Simulation summary

PBEsol predicts that CaCu5-type LaCo5 has a density of states within about 0.2 eV of the Fermi level of 1.587 states/eV per atom, a spin polarisation near the Fermi level of -79.01 % and a largest spin moment on one atom of 1.439 μB. As measured, LaCo5 (P6/mmm) has an ordered moment of 1.6 μB (for Co, 293 K, time-of-flight neutron powder diffraction). WC predicts that Nb2 O6 Pb1 Sr1 (space group P4/mmm) has a density of states within about 0.2 eV of the Fermi level of 0.310 states/eV per atom. PBEsol gives Co1 Pd1 Si2 (space group P2_1) (+1.5% strain applied along the [010] axis) a density of states within about 0.2 eV of the Fermi level of 0.421 states/eV per atom, an energy relative to the unstrained cell of 1.220 meV/atom and a uniaxial stress, positive in tension of 2.131 GPa. PBE predicts that C1 Hf1 Si1 Sn1 (space group Pmm2) (fixed GeSiCSn cell) has a density of states within about 0.2 eV of the Fermi level of 0.716 states/eV per atom. PBE gives B2 ScRu ([110] axis strained by +3%, remaining dimensions unchanged) a density of states within about 0.2 eV of the Fermi level of 0.979 states/eV per atom, a mean Fermi velocity of 4.935 10⁵ m/s, an energy relative to the unstrained cell of 9.358 meV/atom and a uniaxial stress, positive in tension of 5.774 GPa. LAK predicts that Ge2 Ni1 Pd5 Si1 (space group Pm) has a density of states within about 0.2 eV of the Fermi level of 0.230 states/eV per atom. SCAN predicts that Pt1 Ru1 (space group P-6m2) (pressure: 8 GPa) has a density of states within about 0.2 eV of the Fermi level of 1.272 states/eV per atom and a mean Fermi velocity of 3.848 10⁵ m/s. r²SCAN gives epsilon-zirconium dihydride a density of states within about 0.2 eV of the Fermi level of 0.195 states/eV per atom and a mean Fermi velocity of 4.712 10⁵ m/s. PBE predicts that TiS (space group P63/mmc) (-1.5% uniaxial strain along [11-20]) has a density of states within about 0.2 eV of the Fermi level of 0.560 states/eV per atom, an energy relative to the unstrained cell of 1.651 meV/atom and a uniaxial stress, positive in tension of -2.471 GPa. r²SCAN predicts that Ag2 Pd1 Sn1 (space group Pm) has a density of states within about 0.2 eV of the Fermi level of 0.336 states/eV per atom. rev-vdW-DF2 predicts that rock-salt zirconium mononitride (space group Fm-3m) (+1.5% strain applied along the [001] axis) has a density of states within about 0.2 eV of the Fermi level of 0.339 states/eV per atom, a mean Fermi velocity of 10.01 10⁵ m/s, an energy relative to the unstrained cell of 4.243 meV/atom and a uniaxial stress, positive in tension of 7.095 GPa. rSCAN gives Mg1 Ni4 Si1 (space group P-6m2) (pressure: 10 GPa) a density of states within about 0.2 eV of the Fermi level of 0.557 states/eV per atom. PBE predicts that Co1 Hf2 Ni2 Si4 (space group Imm2) (pressure: 12 GPa) has a density of states within about 0.2 eV of the Fermi level of 0.454 states/eV per atom. revPBE predicts that Ag1 Cu2 Ni3 Sn2 (space group Pmm2) (ε_biax = +3.6% in the (001) plane) has a density of states within about 0.2 eV of the Fermi level of 0.612 states/eV per atom. PBEsol predicts that Pb4 Pt1 (space group P4/nbm) (pressure: 3 GPa) (remark: doubtful: the k-mesh, or the interpolation on it, may be too coarse) has a density of states within about 0.2 eV of the Fermi level of 0.479 states/eV per atom. PBEsol gives Ru7Co (space group Pmmm) a density of states within about 0.2 eV of the Fermi level of 1.176 states/eV per atom, a spin polarisation near the Fermi level of -6.87 % and a largest spin moment on one atom of 1.238 μB. optB86b-vdW predicts that ordered Zr0.5Hf0.5Si0.5Ge0.5 (space group Pmm2) has a density of states within about 0.2 eV of the Fermi level of 0.382 states/eV per atom. rVV10 predicts that S2 Se2 Ta1 W1 (space group P3m1) (ε_biax = -0.75% in the (0001) plane) (remark: doubtful: the average over energy may be far from the value at the Fermi level itself, and can even change the other way) has a density of states within about 0.2 eV of the Fermi level of 0.458 states/eV per atom. PBEsol gives Dy2 Ir1 Ni1 (space group Fm-3m) (+1% strain applied along the [001] axis) (remark: doubtful: the cells may be in different spin or electronic states, so their differences needn't come from the stated change) a density of states within about 0.2 eV of the Fermi level of 3.198 states/eV per atom, a mean Fermi velocity of 1.058 10⁵ m/s, a spin polarisation near the Fermi level of -85.53 %, an energy relative to the unstrained cell of -29.82 meV/atom and a uniaxial stress, positive in tension of 0.188 GPa. PBEsol gives niobium monocarbide (space group P3m1) a density of states within about 0.2 eV of the Fermi level of 0.767 states/eV per atom. PBE predicts that ordered CdS0.4Se0.6 (space group C2/m) (remark: doubtful) has a density of states within about 0.2 eV of the Fermi level of 0.091 states/eV per atom. PBE predicts that titanium monosilicide (space group Cmmm) (ε_biax = +1.5% in the (001) plane) has a density of states within about 0.2 eV of the Fermi level of 0.621 states/eV per atom, an energy relative to the unstrained cell of 2.555 meV/atom and a mean in-plane stress, positive in tension of 2.719 GPa. PBEsol gives a sheet of vanadium diselenide (+3% uniaxial strain along the shortest lattice vector, other dimensions fixed) a density of states within about 0.2 eV of the Fermi level of 0.513 states/eV per atom, a spin polarisation near the Fermi level of -4.46 %, a largest spin moment on one atom of 0.767 μB, an energy relative to the unstrained cell of 5.556 meV/atom and a uniaxial stress, positive in tension of 2.096 N/m. r²SCAN gives Bi1 O6 Ru2 Ti1 (space group R3) a density of states within about 0.2 eV of the Fermi level of 0.452 states/eV per atom, a spin polarisation near the Fermi level of -97.75 % and a largest spin moment on one atom of 0.440 μB. revTPSS predicts that Ni1 Ru1 (space group R-3m) has a density of states within about 0.2 eV of the Fermi level of 1.205 states/eV per atom and a mean Fermi velocity of 3.968 10⁵ m/s. LDA predicts that SRO (space group Cmcm) has a density of states within about 0.2 eV of the Fermi level of 0.635 states/eV per atom. PW91 predicts that Ni1 Pd2 Pt1 Si4 (space group Pm) (ε_biax = -0.8% in the (001) plane) has a density of states within about 0.2 eV of the Fermi level of 0.288 states/eV per atom, an energy relative to the unstrained cell of 1.433 meV/atom and a mean in-plane stress, positive in tension of -1.794 GPa. PW91 gives Ag1 Mo1 (space group Cmmm) (ε_biax = +2.4% in the (010) plane) (remark: doubtful: it relaxed to a cell whose proportions differ from the given one's by over 8%) a density of states within about 0.2 eV of the Fermi level of 0.696 states/eV per atom, a mean Fermi velocity of 5.242 10⁵ m/s, an energy relative to the unstrained cell of 8.561 meV/atom and a mean in-plane stress, positive in tension of 3.252 GPa. rev-vdW-DF2 predicts that S2 Se2 Ti1 W1 (space group P3m1) (pressure: 6 GPa) has a density of states within about 0.2 eV of the Fermi level of 0.315 states/eV per atom. SCAN predicts that lanthanum hexaboride (space group Pm-3m) (-1.5% strain applied along the [001] axis) has a density of states within about 0.2 eV of the Fermi level of 0.121 states/eV per atom, an energy relative to the unstrained cell of 3.732 meV/atom and a uniaxial stress, positive in tension of -7.739 GPa. PBE predicts that C1 N4 Ti3 V2 (space group R3m) (pressure: 6 GPa) has a density of states within about 0.2 eV of the Fermi level of 0.477 states/eV per atom. LDA gives Mo2 N4 W1 Zr1 (space group P2/m) (pressure: 4.5 GPa) a density of states within about 0.2 eV of the Fermi level of 0.447 states/eV per atom.